Bi₃KS₆Tl₂ (C2/m, #12) by PBE0 → theoretical bandgap energy 2.10 eV
CdI₄Pb (R-3m, #166), neutral missing I atom (next to 3 Cd), calculated in a cell of 24 atoms by PBE+D3(BJ) → mean radial shift ⟨Δr⟩ of the defect's first neighbours (negative if inward) 0.197 Å, greatest distance moved by any host atom 0.222 Å
GeMgO₃ ilmenite (0001) surface, d_slab = 13.9 Å by DFT-r2SCAN → γ_surf 1.14 J/m^2
SSeSn (110) surface (Imma, #74), d_slab = 5.3 Å by HSE06@PBE → theoretical bandgap energy 1.86 eV; vs observed: SSeSn (alloy, P-3m1): band gap 1.59 eV (nanostructure, diffuse reflectance)
BiBrCl₅Cs₂In (I4mm, #107) by DFT-PBE → formation enthalpy -1.44 eV/atom
ordered PdGe₀.₅Si₀.₅ (100) surface (Pmn2₁, #31), d_slab = 6.9 Å by DFT-PBE (remark: doubtful: it includes the strain energy of another functional's geometry) → γ_surf 1.21 J/m^2
ordered Sn₀.₅Si₀.₅O₂ (Cmmm, #65) by DFT-PBE → maximum zone-centre vibrational frequency of the computational cell 801.7 cm⁻¹
La₅O₉Y (P3m1, #156), neutral missing La atom (site 5 of 5), 45-atom cell, chemical potentials of the pure elements by SevenNet-l3i5 (machine-learned potential) → defect formation energy 11.41 eV
hcp Cu (P6₃/mmc, #194), neutral single vacancy, calculated in a cell of 36 atoms by DFT-PBE → average DOS within approximately ±0.4 eV of the Fermi level 0.310 states/eV per atom
beta-N₄Si₃ (0001) surface, d_slab = 7.3 Å by DFT-r2SCAN → VBM depth below vacuum 6.01 eV
CN₂Zr₃ (10-10) surface (P-3m1, #164), d_slab = 8.5 Å by PET-OMat-S (machine-learned potential) → γ_surf 2.52 J/m^2
In2Ga2S3Se (P3m1), neutral In vacancy (next to 1 Ga and 3 Se), 32-atom cell by vdW-DF-cx (remark: doubtful: the moment doesn't fit the electron count, so bands are partly filled on this k-mesh) → theoretical energy of the lowest unoccupied state relative to the highest occupied state 0.000 eV
hexagonal Laves phase Al₂Zr (10-10) surface, d_slab = 9.1 Å by EAM (force field) → γ_surf 1.16 J/m^2
alpha-quartz SiO2 (P3221), (0001) surface, 7.3 Å film by DFT-PBEsol → VBM depth below vacuum 8.51 eV; vs observed: SiO2 (amorphous): ionisation energy 9.4 eV
HfSn3Se3S5 (Cm) by DFT-PBE → theoretical bandgap energy 0.31 eV
B20 CoSi (P2₁3, #198), Sb substitutional on Si, 1 out of 16 by DFT-PBE → length of lattice vector a 4.483 Å, average bond length at the dopant site (13 nearest neighbors) 2.649 Å, per-atom volume change ΔV/V0 2.838 %
Ag, (001)-oriented slab, with a thickness of about 10 Å by DFT-PBE → length of lattice vector a 2.933 Å, mean NN distance 2.910 Å, thickness between the outermost atoms 8.219 Å
NaPSe₂ (C2/m, #12), neutral missing Se atom (5-fold site), 32-atom cell, chemical potentials of the pure elements by DFT-r2SCAN → defect formation energy 1.95 eV
Hf₂N₅Ti₂V (I4mm, #107), C substitutional on N (next to 4 Hf and 2 Ti), 10% C doping by DFT-PBEsol → average DOS within approximately ±0.4 eV of the Fermi level 0.504 states/eV per atom
BiS₃Sb (P2₁/m, #11) by PBE+D3(BJ) (remark: doubtful) → hole effective mass (harmonic mean over directions) 0.397 m0
HfSnGeSiO8 (Pmmm) by DFT-PBE (remark: doubtful: it includes the strain energy of another functional's geometry) → enthalpy of mixing ΔH_mix from the Pmmm end members HfGe₂SiO₈ and HfSn₂SiO₈ 30.99 meV atom⁻¹
HfSeTe (P3m1), sheet, 5 layers by rev-vdW-DF2 (remark: doubtful: it includes the strain energy of another functional's geometry) → cleavage energy 0.34 J/m^2
CdZn5Se6 (P3m1) by DFT (LDA) → theoretical bandgap energy 0.84 eV; vs observed: CdZn5Se6 (alloy, F-43m): band gap 2.43 eV (295 K, free-exciton photoluminescence)
CaCu5-type Co₅Gd, Y substitutional on Gd, 1 out of 6 by PET-OMat-S (machine-learned potential) (remark: not the ground state) → ΔE_sub -0.20 eV
GaLiSe₂ (I-42d, #122) by DFT-r2SCAN → length of lattice vector a 5.870 Å, cell length c 10.84 Å; vs observed: a = 5.861, c = 10.728 Å (powder X-ray diffraction)
Pb₃SeTe₂ (001) surface (Immm, #71), d_slab = 20.1 Å by DFT-PBEsol → mean NN distance 3.073 Å, film thickness (nucleus to nucleus) 18.07 Å, minimum interatomic distance 2.896 Å
GePdPtSi (Pmn2₁, #31), Ga substitutional on Ge, 25% Ga doping by DFT (LDA) → average DOS within approximately ±0.4 eV of the Fermi level 0.258 states/eV per atom
MoNiPt (100) surface (Imm2, #44), d_slab = 6.7 Å by DFT-r2SCAN → average DOS within approximately ±0.2 eV of the Fermi level 0.976 states/eV per atom
Hf₂S (Cmcm, #63), (11-20) biaxial strain, ε∥ = -0.75% by DFT-PBE → average DOS within approximately ±0.4 eV of the Fermi level 0.416 states/eV per atom
CHfN₃Zr₃ (Pmmm, #47) by DFT-PBE → average DOS within approximately ±0.4 eV of the Fermi level 0.294 states/eV per atom
B2 AlNi, Ga substitutional on Al, 1 out of 16 by DFT (LDA) → average DOS within approximately ±0.4 eV of the Fermi level 0.449 states/eV per atom
wurtzite BrLi (P6₃mc, #186), neutral missing Li atom, 36-atom supercell, Li-rich conditions by DFT-PBEsol → defect formation energy 4.46 eV